DFT results

Formula & Space group & System & Functional & Result & observed \\
\hline
cubic Na₃AgIn₂ & No. 227 & gold atom occupying a silver lattice site, substituted fraction x = 1/4 & DFT-r2SCAN & length of lattice vector a 13.61 angstrom; average of the 6 shortest interatomic distances from the doping site 2.920 angstrom; lattice volume change on a per-atom basis -0.601 % & - \\
orthorhombic lithium orthothioborate (Li₃BS₃) & No. 62 & - & DFT-PBEsol & length of lattice vector a 8.128 angstrom; length of lattice vector b 9.981 angstrom; c 6.138 angstrom & a = 8.15, b = 10.07, c = 6.159 Å (293 K, diffraction, on the paper's own axes) \\
hexagonal gallium nitride (GaN) & No. 186 & biaxially strained by +3.6% in the (0001) plane & DFT-PBE & length of lattice vector a 3.335 angstrom; c 5.156 angstrom & unstrained GaN (hexagonal, P63mc): a = 3.189, c = 5.186 Å \\
21R-SiC & R3m & N substituting for C (site 4 of 7), 14.3% N & DFT-PBEsol & length of lattice vector a 3.077 angstrom; c 52.38 angstrom; average of the 4 shortest interatomic distances from the doping site 1.889 angstrom; lattice volume change on a per-atom basis -1.237 % & - \\
trigonal PdNiBi₂ & No. 164 & - & DFT-PBE & length of lattice vector a 4.247 angstrom; c 5.515 angstrom; ρ 11.24 g/cm3; mean nearest-neighbour (NN) spacing 2.760 angstrom; shortest nearest-neighbor distance 2.757 angstrom & - \\
orthorhombic Pb₃ZrTi₂O₉ & No. 35 & tantalum atom occupying a titanium lattice site, substituted fraction x = 1/4 & DFT-PBE & length of lattice vector a 5.684 angstrom; length of lattice vector b 17.06 angstrom; c 4.345 angstrom; average distance from the impurity site to its closest neighbour 1.862 angstrom; lattice volume change on a per-atom basis -1.852 % & - \\
tetragonal CaPd₂Ge₂ & No. 139 & strontium atom occupying a calcium lattice site, substituted fraction x = 1/5 & DFT-r2SCAN & length of lattice vector a 4.320 angstrom; c 10.18 angstrom; average of the 16 shortest interatomic distances from the doping site 3.336 angstrom; lattice volume change on a per-atom basis 1.209 % & - \\
monoclinic PtPdRu₂Si₄ & No. 6 & - & DFT-PBE & length of lattice vector a 5.612 angstrom; length of lattice vector b 3.159 angstrom; c 6.438 angstrom; conventional unit-cell parameter β 90.11 deg & - \\
monoclinic Ba₂Ni₅Ge₄ & No. 12 & - & DFT-PBEsol & length of lattice vector a 12.32 angstrom; length of lattice vector b 3.981 angstrom; c 9.513 angstrom; ρ 6.954 g/cm3; mean nearest-neighbour (NN) spacing 2.485 angstrom; conventional unit-cell parameter β 118.5 deg & a = 12.523, b = 4.056, c = 9.503 Å (on the paper's own axes) \\
fluorite-type barium chloride & - & sodium atom occupying a barium lattice site, substituted fraction x = 1/8 & DFT-r2SCAN & length of lattice vector a 7.296 angstrom; average of the 8 shortest interatomic distances from the doping site 3.126 angstrom; lattice volume change on a per-atom basis -1.512 % & - \\
rhombohedral Bi₃Se₄ & No. 166 & - & PBE+D3(BJ) & length of lattice vector a 4.326 angstrom; c 36.77 angstrom & a = 4.22, c = 40.4 Å (diffraction) \\
rhombohedral ordered Ba₀.₅Sr₀.₅O & No. 166 & - & DFT (LDA) & length of lattice vector a 3.726 angstrom; c 18.37 angstrom & - \\
tetragonal RuCuAl₄ & No. 123 & zinc atom occupying an aluminum lattice site, 3.12% Zn doping & DFT-r2SCAN & length of lattice vector a 4.272 angstrom; c 5.403 angstrom; average of the 10 shortest interatomic distances from the doping site 2.755 angstrom; lattice volume change on a per-atom basis -0.114 % & - \\
trigonal ordered Cd₀.₁₂₅Zn₀.₈₇₅S & No. 156 & phosphorus atom occupying a sulfur lattice site (site 3 of 8), 12.5% P doping & DFT-r2SCAN & length of lattice vector a 3.820 angstrom; c 25.65 angstrom; average of the 4 shortest interatomic distances from the doping site 2.380 angstrom; lattice volume change on a per-atom basis 0.082 % & - \\
monoclinic Mg₂CdSnO₄ & No. 6 & - & rev-vdW-DF2 & length of lattice vector a 3.501 angstrom; length of lattice vector b 4.037 angstrom; c 7.398 angstrom & - \\
rhombohedral ScInGa₂O₆ & No. 146 & - & DFT-PBEsol & length of lattice vector a 5.210 angstrom; c 13.90 angstrom & - \\